Computed values

When ZrSeS in P3m1 is calculated with r²SCAN+D4, the volume is 24.6 Å³ per atom.
When SmMg3N3 in R3m is calculated with DFT-r2SCAN, the volume is 13.6 Å³ per atom.
We ran r²SCAN+rVV10 on Gd3AgO5 in R3m and found that its volume is 15.7 Å³ per atom.
When NaPtBi in P213 is calculated with DFT-r2SCAN, the volume is 26.6 Å³ per atom.
When ordered Cs0.5Na0.5Au in P4/mmm is calculated with DFT-r2SCAN, the volume is 29.3 Å³ per atom.
We ran r²SCAN+U+rVV10 on MnMoBr6 in P312 and found that its volume is 27.9 Å³ per atom.
We ran r²SCAN+rVV10 on NaCa3ScS5 in Cm and found that its volume is 21.5 Å³ per atom.
When Ruddlesden-Popper SrSm2Al2O7 is calculated with DFT-r2SCAN, the volume is 11.4 Å³ per atom.
We ran DFT-r2SCAN on SrPu2O6 in P3112 and found that its volume is 13.2 Å³ per atom.
We ran DFT-r2SCAN on LiTbO2 in R-3m and found that its volume is 12.4 Å³ per atom.
As measured, Cs3OCl (Pnma) has a volume of 34.30 Å³/atom (diffraction). We ran DFT-PBE on Cs3OCl in Pnma and found that its volume is 36.8 Å³ per atom.
We ran r²SCAN+U on NaNi3F12 in R-3 and found that its volume is 11.7 Å³ per atom.
Measurements on InBr3 (C2/m) find a volume of 30.33 Å³/atom (diffraction). When InBr3 in C2/m is calculated with r²SCAN+rVV10, the volume is 30.9 Å³ per atom.
In experiments on YCuW2O8 (P1), the volume is 12.59 Å³/atom (diffraction). When YCuW2O8 in P-1 is calculated with DFT-r2SCAN, the volume is 12.9 Å³ per atom.
Experimentally, Bi (R-3m) has a volume of 35.07 Å³/atom (78 K, diffraction). When Bi in C2/c is calculated with r²SCAN+rVV10, the volume is 33.1 Å³ per atom.
In the lab, Ge (Fd-3m) shows a volume of 22.64 Å³/atom (298 K, diffraction). We ran DFT-PBE on β-tin Ge and found that its volume is 19.3 Å³ per atom.